{"formula": "ordered PbSe₀.₇₅Te₀.₂₅", "sg": "C2/m, monoclinic", "case": "+0.75% (100) biaxial strain", "xc": "DFT-PBEsol", "lattice constant a [Å]": 14.40, "lattice constant b [Å]": 4.408, "lattice constant c [Å]": 7.627, "density [g/cm³]": 8.313, "mean distance to the nearest neighbour [Å]": 3.081, "shortest distance from Se to its first shell of neighbours [Å]": 3.062}
{"formula": "arsenic (As)", "sg": "Pm3̄m, cubic", "xc": "r2SCAN+D3(BJ)", "remark": "doubtful: it includes the strain energy of another functional's geometry", "energy relative to the Cmce structure [meV/atom]": 99.02}
{"formula": "ZnSiBi₂", "sg": "R3m, rhombohedral", "xc": "DFT-PBE", "calculated band gap [eV]": 0.0}
{"formula": "hexagonal La2O3", "sg": "P-3m1", "case": "-3% biaxial strain in the (0001) plane", "observed": "La2O3 (P-3m1 lanthanum oxide): a = 3.937, c = 6.132 Å (powder XRD); unstrained La2O3 (P-3m1): density = 6.58 g/cm³", "xc": "DFT-PBEsol", "lattice constant a [Å]": 3.787, "lattice constant c [Å]": 6.269, "density [g/cm³]": 6.946, "mean distance to the nearest neighbour [Å]": 2.374, "shortest distance from La to its first shell of neighbours [Å]": 2.299, "longest distance from La to its first shell of neighbours [Å]": 2.676}
{"formula": "Sn₂Ni₃Sb₂", "sg": "Cm, monoclinic", "case": "-1.5% (001) biaxial strain", "xc": "MACE-MPA-0 (machine-learned potential)", "volume [Å³/atom]": 18}
{"formula": "ordered HgS₀.₅Se₀.₅", "sg": "Cm, monoclinic", "case": "+1.6% (010) biaxial strain", "xc": "PBE+D3(BJ)", "calculated band gap [eV]": 0.0}
{"formula": "AlGa₅P₆", "sg": "P3m1, trigonal", "case": "cell parameters taken from Ga₅AlAs₆", "xc": "DFT-PBE", "mean distance to the nearest neighbour [Å]": 2.485, "mean distance from the P site to its 4 nearest neighbours [Å]": 2.488}
{"formula": "FeCsS₂", "sg": "Immm, orthorhombic", "case": "+1% uniaxial strain parallel to [010]", "xc": "r2SCAN+rVV10", "remark": "doubtful", "mean electron mass [m_e]": 4.65}
{"formula": "PbCdSSe", "sg": "R3m, rhombohedral", "case": "+2% (101̄0) biaxial strain", "xc": "DFT-r2SCAN", "calculated band gap [eV]": 0.8}
{"formula": "ordered In₀.₅Ga₀.₅P", "sg": "P3m1, trigonal", "case": "-1.5% (0001) biaxial strain", "xc": "MACE-MPA-0+D3(BJ) (machine-learned potential)", "lowest optical phonon at the zone centre (negative if imaginary) [cm⁻¹]": 44.13}
{"formula": "Cd₆SSe₅", "sg": "P3m1, trigonal", "case": "+2.25% shear deformation between [0001] and [112̄0]", "xc": "HSE06@PBE", "calculated smallest direct gap [eV]": 1.319}
{"formula": "rhombohedral BTO", "sg": "R3m, rhombohedral", "observed": "BaTiO3 (tetragonal, P4mm): smallest direct gap = 3.13 eV (single crystal, 298 K, from k^2 extrapolation, optical absorption edge)", "xc": "DFT-PBEsol", "calculated smallest direct gap [eV]": 2.629}
{"formula": "AgW₃", "sg": "Cmmm, orthorhombic", "xc": "MACE-MPA-0 (machine-learned potential)", "volume [Å³/atom]": 16}
{"formula": "PtZrSe₄", "sg": "P2/m, monoclinic", "case": "+2.25% shear deformation between [001] and [010]", "xc": "SevenNet-0+D3(BJ) (machine-learned potential)", "energy relative to the unstrained cell [meV/atom]": 0.492, "shear stress [GPa]": 0.319}
{"formula": "ZrTaNb4N6", "sg": "C2/m", "case": "at 5 GPa", "xc": "DFT-r2SCAN", "volume [Å³/atom]": 11}
{"formula": "antimony sulfoiodide (SbSI)", "sg": "Pnma, orthorhombic", "case": "+3% shear deformation between [010] and [100]", "xc": "r2SCAN+rVV10", "hole mass (harmonic mean over directions) [m_e]": 0.491}
{"formula": "AlNi₂W", "sg": "Fm3̄m, cubic", "xc": "DFT-PBEsol", "bulk modulus [GPa]": 231}
{"formula": "Na₆SiWO₈", "sg": "P2, monoclinic", "case": "+1% (100) biaxial strain", "xc": "DFT (LDA)", "mean electron mass [m_e]": 3.48}
{"formula": "Zn₃Cd₂MgO₆", "sg": "Cm, monoclinic", "case": "external pressure of 15 GPa", "xc": "DFT-r2SCAN", "longest distance from O to its first shell of neighbours [Å]": 2.164, "change in volume [%]": -9.232}
{"formula": "GST124 (GeSb₂Te₄)", "case": "sheet, uniaxial strain of -0.5% in the sheet plane, transverse to the shortest primitive vector", "xc": "DFT-r2SCAN", "remark": "doubtful", "ionization energy [eV]": 4.6}
{"formula": "B4AsN3", "sg": "P-43m", "xc": "DFT-PBEsol", "lattice constant a [Å]": 3.946, "density [g/cm³]": 4.329, "mean distance to the nearest neighbour [Å]": 1.687}
{"formula": "Cu₂MgSiO₄", "sg": "P3̄m1, trigonal", "xc": "SevenNet-0 (machine-learned potential)", "volume [Å³/atom]": 11}
{"formula": "Ni₃FeCd₂O₈", "sg": "R3̄m, rhombohedral", "xc": "PBE+U", "net moment [μB/atom]": 0.6}
{"formula": "matlockite-type BaFCl", "sg": "P4/nmm", "case": "at 0.5 GPa", "xc": "HSE06@PBE", "calculated smallest direct gap [eV]": 6.854}